Computed values

## CdHg3Zn4Se8 (R3m)
r2SCAN+rVV10 results
remark: doubtful: it includes the strain energy of another functional's geometry
formation energy: -0.5 eV per atom

## wurtzite indium nitride
MS2 results
remark: doubtful: it includes the strain energy of another functional's geometry
formation energy: 0.0 eV per atom
observed: formation enthalpy = -17 kJ/mol (298 K, Barin thermochemical tables)

## TaMoS2Se2 (Pm)
DFT (PBEsol) results
remark: doubtful: it includes the strain energy of another functional's geometry
formation energy: -0.9 eV per atom

## chalcopyrite lithium indium telluride
MACE-MPA-0+D3(BJ) (machine-learned potential) results
formation energy: -0.6 eV per atom

## Hf3ZrO8 (P-42m)
MS2 results
formation energy: -3.7 eV per atom

## delta-GaSe (P63mc)
PET-OMat-S+D3(BJ) (machine-learned potential) results
formation energy: -0.6 eV per atom
observed: GaSe (phase not stated): formation enthalpy = -35 kcal/mol (298 K, combustion calorimetry)

## YMn6Sn4Ge2 (P6/mmm)
DFT (r2SCAN) results
remark: doubtful: it includes the strain energy of another functional's geometry
formation energy: -0.2 eV per atom

## RbAuIBr2 (P-1)
MS2 results
remark: doubtful: it includes the strain energy of another functional's geometry
formation energy: -0.9 eV per atom

## Mg2ZnCd3O6 (Cm)
DFT (PBEsol) results
formation energy: -1.7 eV per atom

## ZrSnTe4 (P2/m)
PET-MAD-S 1.6 (machine-learned potential) results
remark: doubtful: it includes the strain energy of another functional's geometry
formation energy: -0.6 eV per atom

## Zr3TiSe8 (Pmm2)
PBE+D3(BJ) results
formation energy: -1.1 eV per atom

## Mg3ZnCd2S3Se3 (P31m)
DFT (PBEsol) results
formation energy: -1.0 eV per atom

## Ta2GaAl (Pmmm)
DFT (PBE) results
remark: doubtful: it includes the strain energy of another functional's geometry
formation energy: -0.2 eV per atom

## Ta3NbO10 (Cm)
DFT (PBE) results
remark: doubtful: it includes the strain energy of another functional's geometry
formation energy: -2.8 eV per atom

## GeSi3 (C2/m)
DFT (PBE) results
formation energy: 0.0 eV per atom

## BiSbSeTe2 (R3m)
PBE+D3 results
remark: doubtful: it includes the strain energy of another functional's geometry
formation energy: -0.2 eV per atom

## Cs3TlSn2Cl12 (P-4m2)
PET-OMat-S (machine-learned potential) results
formation energy: -1.6 eV per atom

## Sn2BiNbO6 (R3), freestanding sheet, thickness 1 layer
DFT (LDA) results
remark: doubtful: it includes the strain energy of another functional's geometry
formation energy: -1.9 eV per atom

## TaWN2 (Pmn21)
WC results
remark: doubtful: it includes the strain energy of another functional's geometry
formation energy: -0.7 eV per atom

## Pt3Ge2 (Cmcm)
DFT (PBE) results
formation energy: -0.4 eV per atom

## InGa3As3Sb (Cm)
MACE-MPA-0 (machine-learned potential) results
formation energy: -0.3 eV per atom

## CaMg3CdO5 (Imm2)
DFT (PBE) results
remark: doubtful: it includes the strain energy of another functional's geometry
formation energy: -2.3 eV per atom

## Hf3Ti3Mo2N4 (C2)
DFT (PBEsol) results
formation energy: -1.2 eV per atom

## Ga2TeSe (R3m)
PET-OMat-S+D3(BJ) (machine-learned potential) results
formation energy: -0.4 eV per atom

## TaAsBr (R3m)
PBE+D3(BJ) results
formation energy: -0.4 eV per atom

## Ge2MoCrTe6 (R3), freestanding sheet, thickness 1 layer
DFT (PBE) results
remark: doubtful: it includes the strain energy of another functional's geometry
formation energy: 0.0 eV per atom

## Ga6P3SbAs2 (Pm)
MACE-MPA-0 (machine-learned potential) results
formation energy: -0.3 eV per atom

## ilmenite-type ZnTiO3 (R-3)
DFT (PBE) results
remark: doubtful: it includes the strain energy of another functional's geometry
formation energy: -2.4 eV per atom
observed: formation enthalpy = -2.681 eV/atom (298 K)

## Hf2SSe3 (P-3m1), freestanding sheet, thickness 1 layer
PBE+D3(BJ) results
formation energy: -1.3 eV per atom

## Bi2Sb2SeTe5 (R3m)
PBE+D3(BJ) results
formation energy: -0.2 eV per atom

## Pb6ZnSnSe3Te5 (Amm2)
DFT (PBEsol) results
formation energy: -0.4 eV per atom

## Cd3Zn2S3Se2 (R3m)
PET-MAD-S 1.6+D3(BJ) (machine-learned potential) results
formation energy: -0.8 eV per atom